| Compound | Symmetry | System | expt. | Theory | Remark | Result |
|---|---|---|---|---|---|---|
| Sr2OTe | P4/nmm, No. 129 | - | - | r2SCAN meta-GGA | - | volume 27.4 Å³/atom |
| hafnium trisulfide | Cmcm, No. 63 | - | - | rev-vdW-DF2 | - | volume 20.6 Å³/atom |
| TiRhCoCu | Pmmm | - | - | DFT-LDA | - | density of states within about 0.2 eV of the Fermi level 0.845 states/eV per atom; mean Fermi velocity 2.347 10⁵ m/s; spin polarisation near the Fermi level -61.37 %; largest spin moment on one atom 0.583 μB; magnetocrystalline anisotropy (positive for an easy axis) 0.029 meV/atom; magnetocrystalline anisotropy per volume (positive for an easy axis) 0.378 MJ/m³ |
| Ge3Si | Imm2, No. 44 | - | - | PET-MAD-S 1.6 (machine-learned potential) | - | volume 22.1 Å³/atom |
| tungsten(III) chloride | Pm-3m, No. 221 | - | - | LAK | doubtful: a missing or small moment may come from starting with too little spin, or none | density of states within about 0.2 eV of the Fermi level 1.023 states/eV per atom; mean Fermi velocity 4.025 10⁵ m/s |
| Pb3SnSeTe2S | Fmm2 | - | - | DFT (PBEsol) | doubtful: the cells may differ in a second way, such as a distortion that only some of them made, so their differences needn't come from the stated change | calculated band gap 0.00 eV |
| Ga7PAs2Sb4 | R3m, No. 160 | - | - | PET-OMAD-S (machine-learned potential) | - | energy of formation -0.18 eV/atom |
| CaCu6As2 | P4/mmm, No. 123 | shear strain of +2.25% between the [110] and [001] directions | - | r2SCAN meta-GGA | - | density of states within about 0.2 eV of the Fermi level 0.298 states/eV per atom |
| Ta2Cr3Ru | R-3m, No. 166 | - | - | LAK | - | calculated band gap 0.00 eV |
| Ga7P2N4Sb | R3m, No. 160 | - | - | MS0 | - | density of states within about 0.4 eV of the Fermi level 0.112 states/eV per atom |
| CaMn2O5 | Pmmn, No. 59 | - | - | r2SCAN meta-GGA | not the ground state | largest spin moment on one atom 2.744 μB |
| TiCo | Pm-3m | - | - | MACE-MPA-0 (machine-learned potential) | - | volume 13.3 Å³/atom |
| Rb2IrCl2Br4 | I4/mmm, No. 139 | fixed Cs2IrCl2Br4 cell | - | DFT (PBEsol) | - | density of states within about 0.2 eV of the Fermi level 0.804 states/eV per atom |
| Ti2Mo8AlNi | P-1, No. 2 | pressure: 6 GPa | - | PET-OMat-S (machine-learned potential) | - | volume 14.9 Å³/atom |
| K2Ga2As3 | P21/c, No. 14 | +2.25% [100] uniaxial strain, lateral dimensions fixed | - | GAM | - | hole mass (harmonic mean over directions) 0.388 m_e |
| Mn2Ir2Co2GaSi | P-4m2, No. 115 | - | - | r2SCAN meta-GGA | - | volume 12.6 Å³/atom |
| lutetium oxysulfide | P-3m1, No. 164 | - | optical gap = 4.48 eV (at an unstated temperature, by diffuse reflectance, on a powder) | HSEsol | - | calculated band gap 4.13 eV |
| indium niobate | P2/c, No. 13 | +1.6% uniaxial strain parallel to [100] | InNbO4 (P2/c): a = 4.836, b = 5.771, c = 5.144 Å (powder X-ray diffraction, on the paper's own axes) | r2SCAN meta-GGA | - | lattice constant a 4.940 Å; lattice constant b 5.763 Å; lattice constant c 5.129 Å; density 6.182 g/cm³; mean distance to the nearest neighbour 1.957 Å; shortest distance from In to its first shell of neighbours 2.124 Å |
| Ti5Pd | P4/mmm, No. 123 | -0.8% uniaxial strain parallel to [001] | - | EAM (force field) | - | volume 17.5 Å³/atom |
| TiWO5 | Pmc21, No. 26 | -0.75% uniaxial strain parallel to [100] | - | vdW-DF2 | doubtful | hole mass (harmonic mean over directions) 1.829 m_e |
| HfWMn4 | P-3m1, No. 164 | - | - | r2SCAN meta-GGA | - | volume 12.9 Å³/atom |
| Ag2SiS3 | P21/c | - | - | CHGNet 0.3.0 (machine-learned potential) | - | volume 22.4 Å³/atom |
| HfPdNiAl | P-3m1, No. 164 | - | - | SevenNet-0 (machine-learned potential) | - | bulk modulus 157 GPa |
| Al2PSb | Ama2 | - | - | HSE06 hybrid DFT | - | energy of formation -0.44 eV/atom |
| WCu | Pmma | - | - | DFT (PBEsol) | - | energy of formation 0.34 eV/atom |
| Mg2ZrTiO6 | R3 | - | - | rigid-ion Morse (force field) | - | volume 11.0 Å³/atom |
| RbUF6 | R-3, No. 148 | - | - | r2SCAN meta-GGA | doubtful | bulk modulus 17 GPa |
| Mn3Sn | Pm-3m, No. 221 | - | - | TM | not the ground state | net moment 1.72 μB/atom |
| TiCrN | P4/nmm, No. 129 | - | - | r2SCAN meta-GGA | - | energy of formation -1.18 eV/atom |
| Ba5Mg6 | P-6m2, No. 187 | - | - | HSE06 hybrid DFT | - | elastic constant C33 35.60 GPa; elastic constant C44 6.13 GPa; Poisson's ratio (Hill average) 0.281; longitudinal speed of sound in a polycrystal 3.007 km/s; transverse speed of sound in a polycrystal 1.660 km/s; elastic Debye temperature 159.8 K |
| ZrHfSi | I4/mmm, No. 139 | - | - | WC | - | energy of formation -0.71 eV/atom |
| GaSbO4 | C2/m | - | - | HSE12 | - | calculated band gap 3.75 eV |